DFT results

Sr2TiNbO6 in #123, -0.8% (110) biaxial strain
functional: PBEsol
unit-cell edge length a: 3.960 Å
unit-cell parameter c: 7.853 Å
density: 5.557 g/cm³
nearest-neighbor distance averaged over all atoms: 2.115 Å
shortest Ti–neighbor distance in the first coordination shell: 1.948 Å
maximum distance from Ti to its first-shell neighbors: 1.980 Å

epsilon-silver vanadium oxide in #12
functional: PBE+U
unit-cell edge length a: 15.54 Å
unit-cell parameter b: 3.615 Å
unit-cell parameter c: 9.538 Å
cell angle beta (conventional cell): 126.8 °
measured: a = 15.48, b = 3.582, c = 9.537 Å (on the paper's own axes)

Co2Cu3Al2 in R3m, -0.5% biaxial strain in the (0001) plane
functional: PBEsol
unit-cell edge length a: 2.596 Å
unit-cell parameter c: 42.80 Å
density: 7.226 g/cm³
nearest-neighbor distance averaged over all atoms: 2.505 Å
shortest Co–neighbor distance in the first coordination shell: 2.426 Å
maximum distance from Co to its first-shell neighbors: 2.596 Å

BiPTa2O4Se4 in #8
functional: PBEsol
unit-cell edge length a: 11.45 Å
unit-cell parameter b: 6.841 Å
unit-cell parameter c: 7.175 Å
density: 6.674 g/cm³
nearest-neighbor distance averaged over all atoms: 2.117 Å
cell angle beta (conventional cell): 119.6 °